First-principles data

formula & space group & theory & mean atomic volume [Å³ per atom] & lab value \\
\hline
HgSb4S8 & C2/c & PBE0 & 26.4 & volume 24.64 Å³/atom (diffraction) \\
B2 AgSc & - & DFT-HSE06 & 20.2 & volume 19.86 Å³/atom (diffraction) \\
zinc-blende CdTe & F-43m & r²SCAN+rVV10, at 300 K with vibrations & 34.8 & volume 34.01 Å³/atom (diffraction) \\
scheelite-type barium molybdate(VI) & - & PBE+U & 17.3 & volume 16.67 Å³/atom (298 K, diffraction) \\
beryllium hexaaluminate & P2$_{1}$/c, no. 14 & r²SCANh & 8.6 & - \\
fluorite zirconium oxide & - & r²SCANh & 10.9 & volume 11.34 Å³/atom (diffraction) \\
diarsenic pentoxide & P2$_{1}$2$_{1}$2$_{1}$, no. 19 & HSE06+D3 & 12.0 & volume 12.07 Å³/atom (diffraction) \\
ZrCuRbS$_{3}$ & Cmcm, no. 63 & DFT-HSE06 & 22.9 & - \\
orthorhombic silicon(IV) selenide & - & DFT-PBE & 36.9 & volume 28.25 Å³/atom (diffraction) \\
jacobsite (Mn ferrite) & - & DFT-r2SCAN & 10.8 & volume 10.96 Å³/atom (diffraction) \\
AsI3 & R-3 & DFT-HSE06 & 47.6 & volume 40.19 Å³/atom (diffraction) \\
MnP-type cobalt monophosphide & - & revPBE & 11.6 & volume 11.66 Å³/atom (diffraction) \\
B2 GaRu & Pm$\bar{3}$m, no. 221 & rVV10 & 14.2 & volume 13.64 Å³/atom (diffraction) \\
titanium monoboride & Pnma, no. 62 & MS2 & 10.5 & volume 10.67 Å³/atom (diffraction) \\
Cs3Bi2Br9 & P-3m1 & RPBE & 47.7 & volume 38.79 Å³/atom (diffraction) \\
GdSi & Pnma & r²SCAN0 & 22.3 & volume 22.12 Å³/atom (diffraction) \\